Simulation summary

monoclinic manganese vanadium oxide (MnV4O5) [No. 11] was studied in r²SCAN+U, where its site magnetic moment (max.) equals 4.19 μB, its saturation magnetization equals 0.00 T and its energy change from FM to the most stable non-FM ordering equals -259 meV per magnetic atom.
Within DFT-PBE, tetragonal lithium uranium oxide (Li3UO4) [No. 139] is found to have a site magnetic moment (max.) of 0.80 μB, a saturation magnetization of 0.00 T and an energy change from FM to the most stable non-FM ordering of -2 meV per magnetic atom.
rhombohedral iron indium fluoride (FeInF6) [No. 148] was studied in r²SCAN+U, where its site magnetic moment (max.) equals 4.11 μB, its saturation magnetization equals 0.00 T and its energy change from FM to the most stable non-FM ordering equals -4 meV per magnetic atom.
Within r²SCAN+rVV10, tetragonal rubidium manganese fluoride (Rb2MnF5) [No. 123] is found to have a site magnetic moment (max.) of 3.22 μB, a saturation magnetization of 0.00 T and an energy change from FM to the most stable non-FM ordering of -60 meV per magnetic atom. Measurements on it find an ordered moment of 3.3 μB (for Mn, neutron powder diffraction).
Within r²SCAN+U, A-site-ordered perovskite CaCu3Mn4O12 is found to have a site magnetic moment (max.) of 2.58 μB and a saturation magnetization of 0.56 T.
Within DFT-r2SCAN, monoclinic chromium rhodium telluride (CrRh2Te4) [No. 12] is found to have a site magnetic moment (max.) of 3.55 μB, a saturation magnetization of 0.00 T, a magnitude of the spin polarization at the Fermi level of 0.0 % and an energy change from FM to the most stable non-FM ordering of -18 meV per magnetic atom.
Within r²SCAN+rVV10, trigonal silver cobalt chloride (AgCoCl3) [No. 156] (remark: the magnetic order is undecided) is found to have a site magnetic moment (max.) of 2.56 μB, a saturation magnetization of 0.33 T and an energy change from FM to the most stable non-FM ordering of 0.0 meV per magnetic atom.
Within DFT-r2SCAN, cubic lithium iron nickel germanide (LiFeNiGe) [No. 216] is found to have a site magnetic moment (max.) of 3.17 μB, a saturation magnetization of 0.00 T, a magnitude of the spin polarization at the Fermi level of 0.0 % and an energy change from FM to the most stable non-FM ordering of -70.9 meV per magnetic atom.
Within DFT-r2SCAN, rhombohedral CdFeMn3O8Ta [No. 160] is found to have a site magnetic moment (max.) of 3.96 μB, a saturation magnetization of 0.68 T and an energy change from FM to the most stable non-FM ordering of -188.1 meV per magnetic atom.
Within DFT-r2SCAN, tetragonal lithium manganese fluoride (LiMn2F6) [No. 136] is found to have a site magnetic moment (max.) of 3.76 μB, a saturation magnetization of 1.03 T, a magnitude of the spin polarization at the Fermi level of 100 % and an energy change from FM to the most stable non-FM ordering of 8 meV per magnetic atom.
trigonal vanadium fluoride (VF2) [No. 164] was studied in r²SCAN+U, where its site magnetic moment (max.) equals 2.28 μB, its saturation magnetization equals 0.00 T and its energy change from FM to the most stable non-FM ordering equals -7 meV per magnetic atom.
Within r²SCAN+U, orthorhombic B2CoO4 [No. 44] is found to have a site magnetic moment (max.) of 2.57 μB, a saturation magnetization of 0.00 T and an energy change from FM to the most stable non-FM ordering of -2 meV per magnetic atom.
cubic iron palladium silicide (Fe2PdSi) [No. 216] was studied in DFT-r2SCAN, where its site magnetic moment (max.) equals 3.01 μB, its saturation magnetization equals 1.25 T, its magnitude of the spin polarization at the Fermi level equals 4 % and its energy change from FM to the most stable non-FM ordering equals 83 meV per magnetic atom.
Within DFT-PBE, cubic rubidium copper chromium chloride (Rb2CuCrCl6) [No. 225] is found to have a site magnetic moment (max.) of 2.81 μB, a saturation magnetization of 0.00 T and an energy change from FM to the most stable non-FM ordering of -9 meV per magnetic atom.
tetragonal lutetium copper oxide (LuCu2O4) [No. 88] was studied in DFT-r2SCAN, where its site magnetic moment (max.) equals 0.57 μB and its saturation magnetization equals 0.00 T.
rhombohedral barium manganese technetium oxide (Ba3MnTc2O9) [No. 166] was studied in PBE+U, where its site magnetic moment (max.) equals 2.79 μB and its saturation magnetization equals 0.17 T.
Within r²SCAN+U, trigonal iron vanadium molybdenum oxide (Fe2V2MoO11) [No. 143] is found to have a site magnetic moment (max.) of 3.99 μB, a saturation magnetization of 0.00 T and an energy change from FM to the most stable non-FM ordering of -9 meV per magnetic atom.
Sr2CoRuO6 [C2/m] was studied in r²SCAN+U, where its site magnetic moment (max.) equals 2.90 μB, its saturation magnetization equals 0.09 T and its energy change from FM to the most stable non-FM ordering equals -50 meV per magnetic atom.
Cs3Mo2Br9 [R3m] was studied in DFT-r2SCAN, where its site magnetic moment (max.) equals 2.14 μB and its saturation magnetization equals 0.14 T.
triclinic CrFeO7P [No. 1] was studied in r²SCANh, where its site magnetic moment (max.) equals 3.95 μB, its saturation magnetization equals 0.00 T and its energy change from FM to the most stable non-FM ordering equals -13 meV per magnetic atom.
Within DFT-r2SCAN, Ba4Fe3HfO12 [R3m] is found to have a site magnetic moment (max.) of 3.70 μB, a saturation magnetization of 0.00 T and an energy change from FM to the most stable non-FM ordering of -45 meV per magnetic atom.
Within r²SCAN+U, Fe2AuF3 [Fmm2] is found to have a site magnetic moment (max.) of 3.27 μB, a saturation magnetization of 0.00 T and an energy change from FM to the most stable non-FM ordering of -52.9 meV per magnetic atom.
MnO(OH) [P1] was studied in r²SCAN+U, where its site magnetic moment (max.) equals 3.34 μB, its saturation magnetization equals 0.00 T and its energy change from FM to the most stable non-FM ordering equals -3 meV per magnetic atom.
FeGa2O4 [P21/m] was studied in r²SCAN+U, where its site magnetic moment (max.) equals 3.33 μB, its saturation magnetization equals 0.00 T and its energy change from FM to the most stable non-FM ordering equals -52 meV per magnetic atom.
Within DFT-r2SCAN, GdPaPt2 [Amm2] (remark: the magnetic order is undecided) is found to have a site magnetic moment (max.) of 7.05 μB, a saturation magnetization of 0.00 T, a magnitude of the spin polarization at the Fermi level of 0.0 % and an energy change from FM to the most stable non-FM ordering of -3 meV per magnetic atom.
Within DFT-r2SCAN, rhombohedral CNV2 [No. 160] is found to have a site magnetic moment (max.) of 0.41 μB, a saturation magnetization of 0.00 T, a magnitude of the spin polarization at the Fermi level of 0.0 % and an energy change from FM to the most stable non-FM ordering of -7 meV per magnetic atom.
rhombohedral magnesium manganese fluoride (MgMnF6) [No. 148] was studied in DFT-r2SCAN (remark: the magnetic order is undecided), where its site magnetic moment (max.) equals 2.43 μB, its saturation magnetization equals 0.37 T and its energy change from FM to the most stable non-FM ordering equals 0.0 meV per magnetic atom.
full-Heusler MnRh2Si was studied in DFT-r2SCAN, where its site magnetic moment (max.) equals 3.82 μB, its saturation magnetization equals 1.11 T and its magnitude of the spin polarization at the Fermi level equals 85 %.
Ti2V3P3 [P63/mcm] was studied in DFT-r2SCAN, where its site magnetic moment (max.) equals 1.14 μB, its saturation magnetization equals 0.00 T, its magnitude of the spin polarization at the Fermi level equals 0.0 % and its energy change from FM to the most stable non-FM ordering equals -18 meV per magnetic atom.
Within DFT-r2SCAN, tetragonal palladium platinum fluoride (Pd2PtF6) [No. 136] is found to have a site magnetic moment (max.) of 1.31 μB and a saturation magnetization of 0.00 T.
Within DFT-r2SCAN, rhombohedral sodium europium zinc oxide (NaEuZn3O5) [No. 160] (remark: the magnetic order is undecided) is found to have a site magnetic moment (max.) of 5.92 μB, a saturation magnetization of 0.54 T and an energy change from FM to the most stable non-FM ordering of 0.0 meV per magnetic atom.
Within DFT-r2SCAN, monoclinic sodium cobalt oxide (NaCo3O6) [No. 12] is found to have a site magnetic moment (max.) of 0.90 μB, a saturation magnetization of 0.00 T and an energy change from FM to the most stable non-FM ordering of -15 meV per magnetic atom.